First-principles data

orthorhombic dicalcium germanide, biaxially strained by -1% in the (001) plane by PET-MAD-S 1.6+D3(BJ) (machine-learned potential) -> volume 26.7 Å³/atom; vs lab value: unstrained Ca2Ge (P63mc): volume 31.39 Å³/atom (diffraction)
MnPtNi (P3m1, No. 156) by r2SCAN (remark: not the ground state) -> net magnetic moment 1.62 μB/atom
LaPd2Sb2 (P4/nmm, No. 129), biaxially strained by -1% in the (100) plane by PBEsol -> volume 22.1 Å³/atom
Ta2O5 (tantalum pentoxide) (Cmmm, No. 65), biaxially strained by +1% in the (100) plane by PET-MAD-S 1.6+D3(BJ) (machine-learned potential) -> energy relative to the unstrained cell 4.121 meV/atom, mean in-plane stress, positive in tension 4.705 GPa
YInAlN3 (C2/m, No. 12) by vdW-DF2 -> calculated smallest direct gap 1.000 eV
La2FeBiO6 (R-3, No. 148) by r2SCAN (remark: not the ground state) -> largest spin moment on one atom 4.096 μB
LuInGa2O6 (P-3m1, No. 164), biaxially strained by -1% in the (0001) plane by PBEsol -> strain normal to the (0001) plane 1.074 %
CdHgAsCl (P3m1, No. 156) by HSE06 -> calculated band gap 0.00 eV
Ga4As3 (R-3m, No. 166) by PBEsol -> density of states within about 0.2 eV of the Fermi level 0.415 states/eV per atom
GaInAsN (R3m, No. 160) by PBE -> density of states within about 0.2 eV of the Fermi level 0.282 states/eV per atom
WNbMo2 (P2/m) by SevenNet-l3i5 (machine-learned potential) -> bulk modulus 245 GPa
WTa5Cr2N8 (C2/m), spins ferromagnetic by r2SCAN -> net magnetic moment 0.21 μB/atom